Calculated properties

According to LDA, PNSe (P3₂) has a me* of 1.11 m₀. According to HSE, SrPbC₄N₄S₄ (C2) has a volume of 19.6 Å³ per atom. At the PET-OMAD-S (machine-learned potential) level, TaCr2 (Fd-3m) (-2% uniaxial strain along [111]) shows an energy difference ΔE with respect to the unstrained lattice of 1.827 meV/atom and an axial stress under uniaxial loading (tensile positive) of -2.243 GPa. According to r2SCAN+SOC, ordered Sn₀.₁Ge₀.₃Si₀.₆ (R3m) (+2.4% equibiaxial strain in (0001)) (remark: doubtful: the gap is so narrow that the bands may be crossed or inverted) has a theoretical VBM–CBM gap of 0.13 eV. At the r²SCAN level, post-perovskite CaPtO₃ shows a volume of 11.5 Å³ per atom. Measurements on it find a volume of 11.40 Å³/atom (diffraction). At the SCAN+rVV10 level, Cd3PbS3Te (P3m1) shows a hole effective mass (harmonic mean over directions) of 0.356 m₀. At the evGW0@r2SCAN level, chalcopyrite LiInS₂ (I-42d) shows a theoretical minimum direct band gap of 3.975 eV. Experiment gives LiInS2 (Pna21) a band gap of 3.59 eV (298 K). According to vdW-DF2, NiWO4 (P2/c) (-1.5% biaxial strain in the (100) plane) (remark: not the ground state) has a maximum site-projected spin moment of 1.568 Bohr magnetons, an energy difference ΔE with respect to the unstrained lattice of 4.323 meV/atom and a mean biaxial stress (tension positive) of -3.836 GPa. Measurements on unstrained NiWO4 (P2/c) find an ordered moment of 2.25 μB (single crystal, for Ni, single-crystal neutron diffraction).